Sr2Mn2O5 [#55], ε_biax = +0.75% in the (010) plane
functional: PBEsol
remark: not the ground state
net moment: 0.89 μB/atom

titanium monoaluminide [#129], [100] axis strained by -1.5%, remaining dimensions unchanged
functional: r2SCAN
lowest optical phonon at the zone centre (negative if imaginary): 104.5 cm⁻¹

SnMgS2 [#99]
functional: rev-vdW-DF2
energy of formation: -0.80 eV/atom

ilmenite-type manganese metagermanate [#148], -1.2% strain applied along the [0001] axis
functional: PBEsol
remark: doubtful: differences from other cells or methods may come from unequal k-meshes, smearings or other settings
largest spin moment on one atom: 3.950 μB
experimental value: unstrained MnGeO3 (R-3): ordered moment 4.6 μB (for Mn, 4.2 K, time-of-flight neutron powder diffraction)

VSSe [#156]
functional: PBE+D3(BJ)
energy of formation: -0.84 eV/atom

Ni2In3 [#164], pressure: 6 GPa
functional: PBEsol
change in volume: -4.696 %

CsCl-type CoSi [Pm-3m]
functional: revPBE
volume: 11.1 Å³/atom

distrontium nitride [#166], at the lattice parameters of Ca2N
functional: revPBE
density of states within about 0.2 eV of the Fermi level: 0.347 states/eV per atom
mean Fermi velocity: 4.265 10⁵ m/s

O3-sodium cobalt oxide, pressure: 15 GPa
functional: PBE
volume: 8.8 Å³/atom

TiRu3Al6 [#38], pressure: 10 GPa
functional: r2SCAN
lattice constant a: 4.286 Å
lattice constant b: 4.284 Å
lattice constant c: 14.56 Å
density: 6.373 g/cm³
mean distance to the nearest neighbour: 2.530 Å
shortest distance from Al to its first shell of neighbours: 2.478 Å

Si2GeSn [P3m1]
functional: PBE
volume: 24.9 Å³/atom

Gd2OSe2 [#62]
functional: PBEsol
theoretical band gap: 1.29 eV

Zn5S4Se [#160], pressure: 3 GPa
functional: PET-OMat-S (machine-learned potential)
volume: 20.0 Å³/atom

ScIn2AlO6 [R3]
functional: PBEsol
elastic constant C33: 255.9 GPa
elastic constant C44: 75.08 GPa
Poisson's ratio (Hill average): 0.310
longitudinal speed of sound in a polycrystal: 7.042 km/s
transverse speed of sound in a polycrystal: 3.691 km/s
elastic Debye temperature: 548.0 K

Cu3GeO4 [#8]
functional: rev-vdW-DF2
volume: 11.2 Å³/atom

CsAg3O2 [#164], ε_biax = -0.8% in the (0001) plane
functional: PBE
strain normal to the (0001) plane: 0.697 %

germanium(II) sulfide, sheet, at the lattice parameters of SnS
functional: revPBE
mean electron mass: 0.31 m_e

InAlN2 [#156], +0.75% strain applied along the [0001] axis
functional: r2SCAN
volume: 13.0 Å³/atom

Y2LuScO6 [#187]
functional: SCAN
hole mass (harmonic mean over directions): 1.123 m_e

2H-indium monoarsenide, ε_biax = +3% in the (0001) plane
functional: LDA
lowest optical phonon at the zone centre (negative if imaginary): 39.29 cm⁻¹

Sc4AlN5 [#166], shear strain of +3.6% between the [11-20] and [1-100] directions
functional: SevenNet-0+D3(BJ) (machine-learned potential)
energy relative to the unstrained cell: 4.635 meV/atom
shear stress: 3.932 GPa

NbMo3Se4Te4 [#156]
functional: RPBE
remark: doubtful: it includes the strain energy of another functional's geometry
energy of formation: -0.37 eV/atom

BiPTa2O4Te4 [#8]
functional: PBEsol
energy of formation: -1.12 eV/atom

Sn3GeSi2N8 [#6]
functional: PBE
theoretical smallest direct gap: 1.014 eV

PdAu2In3 [#160], ε_biax = +0.5% in the (0001) plane
functional: PBE
strain normal to the (0001) plane: -0.621 %

PbZnTe2 [#115]
functional: LDA
remark: without LO-TO splitting
top optical phonon: 167 cm-1

PAsO4 [#62], under biaxial strain of -2.4% in the (001) plane, other dimensions fixed
functional: HSE06@PBE
theoretical band gap: 6.26 eV

Eu3Pd4Ag2Sb5 [Pmmn]
functional: PBE+U
energy of formation: -0.67 eV/atom

KCoGaF6 [#74]
functional: PBE+U
net moment: 0.00 μB/atom

Cs2TlNiF6 [Fm-3m], at 10 GPa
functional: LDA
net moment: 0.10 μB/atom

MgZn4O5 [#12]
functional: PBEsol
remark: without LO-TO splitting
top optical phonon: 506 cm-1

Rb2TiCl4Br2 [#44]
functional: PET-OMAD-S (machine-learned potential)
bulk modulus: 13 GPa